First-principles data

At the DFT (r2SCAN) level, scheelite-type yttrium orthovanadate (space group I4$_{1}$/a) (uniaxial strain ε = -2% along [001]) shows a mean ε$_{trans}$ of 0.557 %. According to PET-OMat-S (machine-learned potential), MnPb$_{2}$ (space group I4/mcm) (remark: not the ground state) has a cell volume per atom of 24.0 Å^3/atom. According to hybrid DFT (HSE06), Li5VO5 (space group C2/m) has a calculated bandgap energy of 2.87 eV. At the WC level, barium monoxide (space group F-43m) shows a calculated bandgap energy of 2.25 eV. Experiment gives BaO (Fm-3m) a band gap of 4.2 eV (single crystal). According to hybrid DFT (HSE06), K$_{2}$InLiTeSe (space group I2$_{1}$2$_{1}$2$_{1}$) has a lowest optical phonon frequency at Γ (imaginary shown as negative) of -110.4 1/cm. At the hybrid DFT (HSE06) level, Ge$_{4}$S$_{7}$O (space group P1) shows an E$_{form}$ of -0.46 eV/atom. At the r2SCANh level, epsilon-indium monoselenide (ε$_{biax}$ = +2.4% in the (0001) plane, all other strains zero) shows a calculated minimum vertical band gap of 0.915 eV. Experimentally, unstrained InSe (P-6m2) has a band gap of 1.31 eV (4 K, near-band-edge photoluminescence peak). According to MACE-MPA-0 (machine-learned potential), Hf$_{4}$CoSi (space group I422) has a lowest optical phonon frequency at Γ (imaginary shown as negative) of 68.15 1/cm.